| Compound | Symmetry | Case | Functional | Remark | Volume [Å^3/atom] | measured |
|---|---|---|---|---|---|---|
| orthorhombic AgZrZnSn | Pmmm, orthorhombic | - | r2SCAN+D3(BJ)-ATM | - | 19 | - |
| W2Se3Te | P-6m2 | - | rVV10 | - | 23 | - |
| rhombohedral MgCd₂CuO₄ | R3m, rhombohedral | - | DFT (r2SCAN) | - | 14 | - |
| rhombohedral CuGePTe | R3m, rhombohedral | - | DFT (PBEsol) | - | 23 | - |
| tetragonal platinous sulfide | - | pressure: 9 GPa | hybrid DFT (HSE06) | - | 18 | PtS (P42/mmc) at ambient pressure: volume = 18.36 Å³/atom (diffraction) |
| Cs3K2AuSb2 | R-3m | -1.2% biaxial strain in the (0001) plane | DFT (r2SCAN) | - | 41 | - |
| hexagonal ScZn₂ | P6/mmm, hexagonal | - | DFT (PBEsol) | - | 17 | - |
| cubic Mg₂Cu₆C | Fm3̄m, cubic | - | SCAN | - | 12 | - |
| La2O | P4/mmm | - | DFT (PBEsol) | - | 22 | - |
| Co2PtAl3 | P4/mmm | - | MACE-MPA-0 (machine-learned potential) | doubtful: it relaxed to a cell whose proportions differ from the given one's by over 8% | 13 | - |
| tetragonal Ru₂CuAl | P4/mmm, tetragonal | - | DFT (r2SCAN) | - | 13 | - |
| rhombohedral Li₂AgBiBr₆ | R3, rhombohedral | biaxially strained by +3% in the (0001) plane | DFT (r2SCAN) | - | 28 | - |
| triclinic CaAl₂Ga₂O₇ | P1̄, triclinic | - | DFT (PBEsol) | - | 13 | - |
| tetragonal TaIr₃Al₂ | P4/mmm, tetragonal | - | SevenNet-0 (machine-learned potential) | - | 14 | - |
| orthorhombic In₂TlAl₂Sb₅ | Imm2, orthorhombic | - | DFT (PBEsol) | - | 33 | - |
| tetragonal Mg₃Sc₄Rh | P4/mmm, tetragonal | - | DFT (PBEsol) | - | 21 | - |
| Ge3Sn5 | R3m | - | DFT (PBEsol) | - | 30 | - |
| TaMo2N3 | Amm2 | - | optB88-vdW | - | 10 | - |
| rhombohedral HfZrSnSe₆ | R3, rhombohedral | - | BEEF-vdW | - | 29 | - |
| rhombohedral MgZrO₃ (magnesium zirconium trioxide) | R3̄, rhombohedral | - | DFT (r2SCAN) | - | 12 | - |
| hexagonal BaTlSe₆I | P6̄m2, hexagonal | - | HISS+SOC | - | 36 | - |
| La2PdZnAs2O2 | P-4m2 | +2.4% biaxial strain in the (110) plane | hybrid DFT (HSE06) | - | 19 | - |
| hexagonal Ti₂Se | P6₃/mmc, hexagonal | - | LAK | - | 18 | Ti2Se (Pnnm): volume = 16.46 Å³/atom (diffraction) |
| perovskite KMgF3 | Pm-3m | - | PET-MAD-S 1.6 (machine-learned potential) | - | 13 | volume = 12.70 Å³/atom (diffraction) |